Calculated properties

compound	symmetry	system	method	remark	result	lab value
rhombohedral ordered Sn0.5Ge0.5Te	R3m	-	DFT (PBE)	-	volume 30.6 Å³ per atom	-
CoNi2WO6	R3	at 8 GPa	HSE03	-	largest spin moment on one atom 2.639 μB	-
trigonal Si5Sn	P3m1	-	r2SCAN meta-GGA	-	elastic Debye temperature 493.0 K	-
wurtzite CdSe	-	-	SevenNet-0+D3(BJ) (machine-learned potential)	-	elastic constant C44 10.08 GPa; Poisson's ratio (Hill average) 0.395; longitudinal speed of sound in a polycrystal 3.450 km/s; transverse speed of sound in a polycrystal 1.436 km/s; elastic Debye temperature 157.8 K	C44 13.4 GPa (hexagonal, single crystal, 298 K), Poisson's ratio 0.37, longitudinal speed of sound 3.68 km/s (polycrystal, 295 K, ultrasonic pulse-echo), transverse speed of sound 1.622 km/s (polycrystal, 295 K, ultrasonic pulse-echo), Debye temperature 181 K
GaBNP	P-6m2	-	HSE06@PBE	-	calculated band gap 1.33 eV	-
TiNbGe2Si2	F222	-	PET-MAD-S 1.6 (machine-learned potential)	-	volume 15.1 Å³ per atom	-
orthorhombic ordered In0.5Al0.5N	Pmn21	pressure: 4.5 GPa	MACE-MPA-0 (machine-learned potential)	without LO-TO splitting	top optical phonon 734 cm⁻¹	-
rutile SnO2	P42/mnm	+1.5% uniaxial strain along [100]	r2SCAN meta-GGA	-	energy relative to the unstrained cell 1.071 meV/atom; uniaxial stress, positive in tension 2.067 GPa	-
BaPbHf2O6	P4/mmm	at 2.5 GPa	DFT (PBEsol)	doubtful	hole mass (harmonic mean over directions) 1.557 m_e	-
tetragonal Ge2SrZn2	I4/mmm	[100] axis strained uniaxially by -2%	r2SCAN meta-GGA	-	lattice constant c 10.61 Å; density 6.020 g/cm³; mean distance to the nearest neighbour 2.707 Å; shortest distance from Zn to its first shell of neighbours 2.557 Å; longest distance from Zn to its first shell of neighbours 2.593 Å; mean transverse strain 0.507 %	unstrained Ge2SrZn2 (I4/mmm): a = 4.37, c = 10.61 Å
anatase-type ZrO2	I41/amd	+1.5% uniaxial strain along [001]	PET-OMat-S+D3(BJ) (machine-learned potential)	-	volume 14.5 Å³ per atom	unstrained ZrO2 (P21/c): volume 11.74 Å³/atom (diffraction)
cubic RbPbI3	Pm-3m	on the lattice of CsPbI3	WC	-	hole mass (harmonic mean over directions) 0.135 m_e	-
Sn2PtS2Se4	-	sheet	DFT (PBE)	-	ionization potential 5.94 eV	-
tetragonal AsGa3P2	I-4m2	at the lattice parameters of In3P2As	DFT (PBEsol)	doubtful	shear modulus (Hill average) 32.48 GPa; Young's modulus (Hill average) 64.29 GPa; elastic constant C11 66.54 GPa; elastic constant C12 -5.47 GPa; elastic constant C13 1.81 GPa; elastic constant C33 59.61 GPa	-
cubic AlLiLu4Se8	F-43m	+1.2% (110) biaxial strain	HSE06@PBE	-	calculated band gap 1.40 eV	-
trigonal Al2GaN4Sc	P3m1	-0.75% (0001) biaxial strain	GW (G0W0 from PBEsol)	-	calculated smallest direct gap 4.448 eV	-
double perovskite Ba2NbO6Y	-	-	r2SCAN meta-GGA	-	volume 15.1 Å³ per atom	volume 14.99 Å³/atom (diffraction)
tetragonal Pd3Pt3Sb2	I-4m2	-	DFT (PBEsol)	-	energy of formation -0.33 eV per atom	-
hexagonal ordered W0.5Mo0.5Te2	P-6m2	[1-100] axis strained uniaxially by +1.6%	rVV10	-	mean transverse strain -0.335 %	-
orthorhombic Ge2NbSi6Ti2Zr	C222	+1.6% (010) biaxial strain	r2SCAN meta-GGA	-	calculated band gap 0.00 eV	-
Cu2InGaO4	P-3m1	-	HSE06 hybrid DFT	-	calculated band gap 1.93 eV	-
InAl2P3	P3m1	-	DFT (PBEsol)	-	volume 22.0 Å³ per atom	-
SnReS4	P2/m	-	r2SCAN+rVV10	-	mean distance from the Re site to its 6 nearest neighbours 2.398 Å	-
orthorhombic Hg2PdZn	Pmm2	+3% (001) biaxial strain	DFT (PBEsol)	-	density of states within about 0.2 eV of the Fermi level 0.327 states/eV per atom; mean in-plane stress, positive in tension 1.828 GPa	-
hexagonal MgTe	P63mc	[11-20] axis strained uniaxially by +2%	DFT (PBEsol)	without LO-TO splitting	top optical phonon 274 cm⁻¹	-
Ru6Ir	P-3m1	at 6 GPa	GFN1-xTB (tight binding)	-	volume 13.9 Å³ per atom	-
trigonal Pt2S3Tl	P-3m1	+0.75% (0001) biaxial strain	WC	-	calculated smallest direct gap 0.934 eV	-
FeSe	-	two-dimensional structure, uniaxial strain εxx = +2%, x ∥ shortest lattice vector	DFT-LDA	doubtful	density of states within about 0.2 eV of the Fermi level 0.648 states/eV per atom; energy relative to the unstrained cell 2.046 meV/atom; uniaxial stress, positive in tension 0.984 N/m	-
rhombohedral ordered In0.25Ga0.75P	R3m	[1-100] axis strained uniaxially by +1.2%	DFT (PBE)	-	volume 22.4 Å³ per atom	-
orthorhombic LiNaO6Ta2	Amm2	-	MACE-MPA-0 (machine-learned potential)	-	volume 12.7 Å³ per atom	-
rhombohedral Ga5MgP4	R3m	-	DFT-LDA	-	energy of formation -0.22 eV per atom	-
hexagonal Al9EuNiPd	P-6m2	-	DFT (PBEsol)	-	volume 17.8 Å³ per atom	-